First-principles data

compound	symmetry	functional	average volume per atom [A^3/atom]	experimental value
PbGeO₃	R3c, No. 161	SevenNet-l3i5 (machine-learned potential)	11.8	PbGeO3 (R-3): volume = 17.08 Å³/atom (293 K, diffraction)